1. monoclinic ordered AuIn0.5Ga0.5O2 (C2/m): DFT-PBEsol ΔHf -1.09 eV/atom
2. TeZn, +1% (001) biaxial strain: bond-order (force field) V/N 27.6 A^3/atom [observed: unstrained TeZn (F-43m): volume = 28.22 Å³/atom (diffraction)]
3. zinc-blende GaAs (F-43m), +0.75% biaxial strain in the (110) plane: PBEsol+D3(BJ) V/N 22.3 A^3/atom [observed: unstrained GaAs (F-43m): volume = 22.59 Å³/atom (diffraction)]
4. tetragonal Al2CuNi (P4/mmm), -3% (110) biaxial strain: DFT-PBE V/N 12.2 A^3/atom
5. monoclinic CdMgO3Zn (Cm): DFT (LDA) average electron effective mass 0.16 m_0
6. WC-type NNb: DFT-PBE V/N 10.9 A^3/atom [observed: volume = 10.44 Å³/atom (diffraction)]
7. D019 SnTi3 (P6_3/mmc): DFT-PBEsol V/N 17.3 A^3/atom
8. rhombohedral Bi2Te3 (R-3m): DFT (LDA) V/N 33.2 A^3/atom [observed: volume = 33.95 Å³/atom (diffraction)]
9. cubic Cl6NbZr (Fm-3m): DFT-PBEsol V/N 29.1 A^3/atom
10. P, sheet: MS2 ionisation energy 5.17 eV
11. NASICON-type O12P3RbSn2, +1.6% [0001] uniaxial strain, lateral dimensions fixed: DFT-r2SCAN avg. NN distance rNN 1.665 angstrom, minimum first-shell distance around Sn 2.032 angstrom, maximum first-shell bond length around tin 2.051 angstrom
12. hexagonal BSiSnZr6 (P-62c): DFT (LDA) (remark: doubtful: it includes the strain energy of another functional's geometry) energy relative to the P-6 ordering 20.78 meV atom⁻¹
13. rhombohedral CN3Ti4 (R-3m), -4.5% (0001) biaxial strain: DFT-PBE a-axis length 2.882 angstrom, lattice constant c 30.43 angstrom, theoretical density 5.587 g/cm3, avg. NN distance rNN 2.084 angstrom, minimum first-shell distance around N 2.081 angstrom, maximum first-shell bond length around nitrogen 2.116 angstrom
14. monoclinic ordered Ga0.25Al0.75P (Cm): GFN1-xTB (tight binding) V/N 21.7 A^3/atom
15. orthorhombic tridymite (O2Si) (C222_1), +2% [001] uniaxial strain, lateral dimensions fixed: HSE06@PBE calculated minimum direct band gap 7.309 eV [observed: unstrained O2Si (P42/mnm): optical gap = 8.75 eV (single crystal, 290 K, optical absorption threshold)]
16. monoclinic Bi3Sb (Cm): DFT-PBE minimum first-shell distance around Sb 3.033 angstrom, maximum first-shell bond length around antimony 3.037 angstrom
17. HfSnS4 (Cmmm), +0.75% uniaxial strain along [100]: DFT-PBEsol DOS within ~0.2 eV of EF 0.075 states/eV per atom, energy relative to the unstrained structure 0.601 meV atom⁻¹, uniaxial tensile stress (negative in compression) 1.261 GPa
18. trigonal MoN2Nb (P-3m1), +3% [0001] uniaxial strain, lateral dimensions fixed: MACE-MPA-0 (machine-learned potential) energy relative to the unstrained structure 23.98 meV atom⁻¹, uniaxial tensile stress (negative in compression) 23.62 GPa
19. hexagonal CoRh (P-6m2), +1% (0001) biaxial strain: DFT (LDA) net spin moment 0.92 Bohr magnetons per atom
20. orthorhombic CoFe14Ni (Cmmm), +1% (001) biaxial strain: DFT-PBEsol maximum first-shell bond length around cobalt 2.449 angstrom, relative change in the (001) interplanar spacing -0.708 %
21. Zn6S5Se (P-4m2), +1.5% uniaxial strain along [110]: Stillinger-Weber (force field) V/N 20.4 A^3/atom
22. orthorhombic CoMnNi2 (Pmm2), -3% (001) biaxial strain: MEAM (force field) energy relative to the unstrained structure 15.49 meV atom⁻¹, avg. in-plane stress (+ = tension) -7.681 GPa
23. CsRbLi4Cl6 (C2/m), -1% biaxial strain in the (001) plane: GLLB-SC calculated minimum direct band gap 9.247 eV
24. trigonal ordered Sc0.25In0.75N (P3m1), +1.6% (0001) biaxial strain: DFT-PBE calculated minimum direct band gap 0.494 eV
25. Ta5VN3 (Cm): DFT-PBE V/N 13.0 A^3/atom
26. monoclinic LuMg8Rb2Sb8Y (C2/m), -2% (001) biaxial strain: revPBE (remark: doubtful: the gap is so narrow that the bands may be crossed or inverted) calculated VBM–CBM gap 0.12 eV
27. monoclinic Ga5InP6 (Cm), strained +3.6% in shear between [100] and [001]: GFN1-xTB (tight binding) energy relative to the unstrained structure 2.888 meV atom⁻¹, shearing stress 1.121 GPa
28. HfSnTe4, sheet: DFT-PBE DOS within ~0.2 eV of EF 0.306 states/eV per atom
29. cubic AlCu2Ru (F-43m): revPBE ΔHf -0.16 eV/atom
30. SnSiO4 (F-43m): DFT-PBEsol ΔHf -2.02 eV/atom
31. gamma-CuTi-type AgZr, -1.5% (100) biaxial strain: EAM (force field) (remark: without LO-TO splitting) top zone-centre optical mode 191 1/cm
32. Se (P3121): PBE+D3(BJ) a-axis length 4.066 angstrom, lattice constant c 5.131 angstrom, theoretical density 5.356 g/cm3, avg. NN distance rNN 2.441 angstrom, minimum first-shell distance around Se 2.441 angstrom, maximum first-shell bond length around selenium 2.441 angstrom [observed: a = 4.35, c = 4.96 Å (hexagonal (gray, γ), 291 K), density = 4.8 g/cm³ (hexagonal-rhombohedral, gray)]